When β-PrZnPO is calculated with HSE06 (remark: 4f levels left out), the calculated minimum direct band gap is 2.01 eV and the calculated fundamental gap including spin–orbit effects is 1.98 eV.
We ran HSE06 on Ca4SbBr5 (space group Cmmm) and found that its calculated minimum direct band gap is 2.50 eV.
We ran HSEsol on MgHgTe2 (space group I-42d) and found that its calculated minimum direct band gap is 1.58 eV, its calculated fundamental gap including spin–orbit effects is 1.29 eV, its ρ_calc is 5.93 g/cm³ and its energy above the convex hull of competing phases is 12 meV per atom.
When wurtz-stannite AgCd₂GaS₄ is calculated with HSE06, the calculated minimum direct band gap is 2.23 eV. As measured, AgCd2GaS4 (Pmn21) has a band gap of 2.28 eV (single crystal, 297 K, optical absorption edge).
We ran HSE06 on boron suboxide (space group R3̄m, no. 166) and found that its calculated minimum direct band gap is 2.80 eV.
We ran r2SCAN on MgGaF₅ (space group C222₁, no. 20) and found that its calculated minimum direct band gap is 6.93 eV.
When BeGeSbP (space group Cc, no. 9) is calculated with HSE06, the calculated minimum direct band gap is 1.18 eV.
When wolframite-type manganese molybdate is calculated with r2SCANh, the calculated minimum direct band gap is 2.34 eV, the calculated fundamental gap including spin–orbit effects is 2.24 eV, the ρ_calc is 5.28 g/cm³ and the energy above the convex hull of competing phases is -89 meV per atom. Measurements on MnMoO4 (α, C2/m) find a density of 4.02 g/cm³.
We ran r2SCAN+rVV10 on Cs₂AgZn(SCN)₅ (space group Pmn2₁, no. 31) and found that its calculated minimum direct band gap is 3.18 eV.
When LiSm2FeO6 (space group P21/c) is calculated with HSE06 (remark: 4f levels left out), the calculated minimum direct band gap is 2.96 eV and the calculated fundamental gap including spin–orbit effects is 2.83 eV.
When Zr₂MoO₆ (space group P1̄, no. 2) is calculated with r2SCAN+U, the calculated minimum direct band gap is 1.52 eV.
When lithium iodide (space group P6₃mc, no. 186) is calculated with HSE06, the calculated minimum direct band gap is 5.48 eV. In experiments on LiI (P63mc), the optical gap is 6.12 eV (film, exciton spectrum).
We ran PBE0 on S12A7 (space group I4̄, no. 82) and found that its calculated minimum direct band gap is 3.65 eV, its calculated fundamental gap including spin–orbit effects is 3.64 eV, its ρ_calc is 3.48 g/cm³ and its energy above the convex hull of competing phases is 11 meV per atom.
When ZB gallium arsenide is calculated with HSE06, the calculated minimum direct band gap is 1.28 eV, the ρ_calc is 5.24 g/cm³ and the energy above the convex hull of competing phases is -451 meV per atom. Experimentally, GaAs (F-43m) has a band gap of 1.42 eV (zincblende, 297 K, earlier measurement quoted from literature) and a density of 5.31 g/cm³ (zincblende, 300 K).
When LiErCl₄ (space group P2/c, no. 13) is calculated with HSE06 (remark: 4f levels left out), the calculated minimum direct band gap is 6.12 eV and the calculated fundamental gap including spin–orbit effects is 5.97 eV.
We ran HSE06 on KCa₂LaF₈ (space group P4/mmm, no. 123) and found that its calculated minimum direct band gap is 8.90 eV and its calculated fundamental gap including spin–orbit effects is 8.90 eV.
When CuMnVO₄ (space group Cmcm, no. 63) is calculated with HSE06, the calculated minimum direct band gap is 2.80 eV, the ρ_calc is 4.74 g/cm³ and the energy above the convex hull of competing phases is 27 meV per atom.
When Mg₃MoO₆ (space group R3̄, no. 148) is calculated with HSE06, the calculated minimum direct band gap is 3.96 eV.
We ran HSE06 on rubidium pentasulfide (space group P2₁2₁2₁, no. 19) and found that its calculated minimum direct band gap is 2.80 eV.
We ran HSE06 on SrZn₂As₂ (space group P3̄m1, no. 164) and found that its calculated minimum direct band gap is 1.15 eV and its calculated fundamental gap including spin–orbit effects is 1.04 eV.
We ran HSE06 on Mg₄GeSi (space group R3̄m, no. 166) and found that its calculated minimum direct band gap is 1.33 eV.
We ran HSE06 on Zn2TeS (space group I-42d) and found that its calculated minimum direct band gap is 2.42 eV, its ρ_calc is 5.00 g/cm³ and its energy above the convex hull of competing phases is 39 meV per atom.
We ran HSE06 on SrLaZnRuO₆ (space group Pc, no. 7) and found that its calculated minimum direct band gap is 2.79 eV and its calculated fundamental gap including spin–orbit effects is 2.73 eV.
We ran PBEsol on SrCa₃O₄ (space group Cmmm, no. 65) and found that its calculated minimum direct band gap is 3.36 eV and its calculated fundamental gap including spin–orbit effects is 3.33 eV.